Q: What does DFT (PBE) give for baddeleyite-type HfO2(0 0 1) surface (t_film = 10.6 Å)?
A: The CBM depth below vacuum is 2.86 eV.
When HfO2 (phase not stated) is measured, the electron affinity is 2.5 eV.

Q: What does DFT-LDA give for an Al atom occupying a Mo lattice site in 2H-MoSe2 (doped at 1 in 8, biaxially strained by +3% in the (0001) plane)?
A: The calculated largest gap near E_F is 0.534 eV and the calculated E_LUMO − E_HOMO is 0.000 eV.
In the lab, undoped MoSe2 (layer-type, P63/mmc) shows a band gap of 1.1 eV.

Task: estimate the DFT (PBEsol) result for ordered In0.5Ga0.5As0.5Sb0.5(11-20) surface in P3m1 (t_film = 6.4 Å).
Answer: calculated minimum vertical band gap 0.827 eV

Task: estimate the PBE+D3(BJ) result for a P atom occupying a S lattice site (site 4 of 4) in MoSSe in Cm (site fraction 1/8).
Answer: calculated largest gap near E_F 0.383 eV and calculated E_LUMO − E_HOMO 0.000 eV
As measured, MoSSe (P3m1) has an optical gap of 1.68 eV (film, 1 layer, photoluminescence).

Q: What does r2SCAN meta-GGA give for MgTe(1 1 0) surface in Fm-3m (t_film = 4.2 Å)?
A: The CBM depth below vacuum is 3.19 eV.

Q: What does r2SCAN+SOC give for a neutral Ta-on-vanadium antisite defect in Ta2VB6 in R-3m (36-atom cell, chemical potentials of the pure elements) (remark: doubtful: it includes the strain energy of another functional's geometry)?
A: The E_f is 0.18 eV.

Task: estimate the MEAM (force field) result for hcp Ni(0001) surface in P6_3/mmc (t_film = 4.1 Å).
Answer: surface energy γ 1.60 J/m^2
Experimentally, Ni (Fm-3m) has a mean surface energy of 1.94 J/m² (at melting point, in vacuum, zero creep).

Task: estimate the r2SCAN meta-GGA result for the (100) surface of LaTi2TaO8 in I-4m2 (10.6 Å film).
Answer: surface energy γ 0.33 J/m^2